DFT results

When Cu(OH)F (P21/c) is measured, the volume is 9.87 Å³/atom (diffraction). Within r2SCAN+rVV10, copper(II) hydroxyfluoride (space group Pc, #7) is found to have a mean atomic volume of 8.8 Å^3/atom.
In experiments on Cl2 Hg3 Se2 (I213), the volume is 26.56 Å³/atom (diffraction). Cl2 Hg3 Se2 (space group I213, #199) was studied in r2SCAN+rVV10, where its mean atomic volume equals 26.5 Å^3/atom.
Within r2SCAN+U, As3 Cs3 Ni2 O10 (space group P1, #1) is found to have a mean atomic volume of 18.2 Å^3/atom.
Within DFT-r2SCAN, Fe1 K2 Na1 O3 (space group Cmme, #67) is found to have a mean atomic volume of 16.1 Å^3/atom.
Within DFT-r2SCAN, Co1 Na1 O6 Si2 (space group Pbca, #61) is found to have a mean atomic volume of 9.9 Å^3/atom.
Within DFT-r2SCAN, Ir1 O1 Sb1 Y1 (space group P4/nmm, #129) is found to have a mean atomic volume of 18.4 Å^3/atom.
Within r2SCAN+U, V4HO5 (space group P2/c) is found to have a mean atomic volume of 10.1 Å^3/atom.
Cl6 Cr1 Y1 (space group R3, #146) was studied in r2SCAN+rVV10, where its mean atomic volume equals 25.6 Å^3/atom.
Zr2MnFe3 (space group P63/mmc) was studied in DFT-r2SCAN, where its mean atomic volume equals 15.3 Å^3/atom.
Experiment gives Ca1 In2 P2 (P63/mmc) a volume of 24.39 Å³/atom (90 K, diffraction). Within DFT-PBE, Ca1 In2 P2 (space group P63/mmc, #194) is found to have a mean atomic volume of 25.3 Å^3/atom.
Within r2SCAN+rVV10, Cs2 Mn7 Sb4 Te2 (space group Cmm2, #35) is found to have a mean atomic volume of 29.3 Å^3/atom.
Experiment gives RbTaO3 (C2/m) a volume of 16.53 Å³/atom (diffraction). monoclinic rubidium tantalate was studied in DFT-PBE, where its mean atomic volume equals 17.2 Å^3/atom.
Within DFT-r2SCAN, Co2 Mg1 Mn3 Ni2 (space group Pn-3m, #224) is found to have a mean atomic volume of 12.1 Å^3/atom.
Measurements on CsICl2 (R-3m) find a volume of 35.27 Å³/atom (diffraction). Within r2SCAN+rVV10, cesium dichloroiodate (space group Pnnm, #58) is found to have a mean atomic volume of 37.2 Å^3/atom.
Within r2SCAN+U, Br4 F2 K2 V1 (space group I4/mmm, #139) is found to have a mean atomic volume of 27.2 Å^3/atom.
When PdH (Fm-3m) is measured, the volume is 8.12 Å³/atom (diffraction). Within DFT-PBEsol, beta-palladium monohydride is found to have a mean atomic volume of 8.4 Å^3/atom.
Within DFT-r2SCAN, Ag1 C1 Nb2 (space group P63/mmc, #194) is found to have a mean atomic volume of 15.2 Å^3/atom.
Within r2SCAN+rVV10, Br1 C1 Gd1 (space group C2/m, #12) is found to have a mean atomic volume of 22.1 Å^3/atom.
Au2 Li1 Mg3 (space group P4mm, #99) was studied in DFT-r2SCAN, where its mean atomic volume equals 17.8 Å^3/atom.
Within DFT-PBE, As1 S1 Y1 (space group P4/nmm, #129) is found to have a mean atomic volume of 20.8 Å^3/atom.
In experiments on Ag2PS3 (P212121), the volume is 20.21 Å³/atom (diffraction). Ag2PS3 (space group C2/m) was studied in r2SCAN+D4, where its mean atomic volume equals 20.7 Å^3/atom.
Ba2 I1 Na1 O6 (space group Fm-3m, #225) was studied in DFT-r2SCAN, where its mean atomic volume equals 14.5 Å^3/atom.
Cu2 Si1 Te4 Zn1 (space group Pc, #7) was studied in DFT-r2SCAN, where its mean atomic volume equals 26.6 Å^3/atom.
CsTlSe (space group P63mc) was studied in DFT-PBE, where its mean atomic volume equals 42.7 Å^3/atom.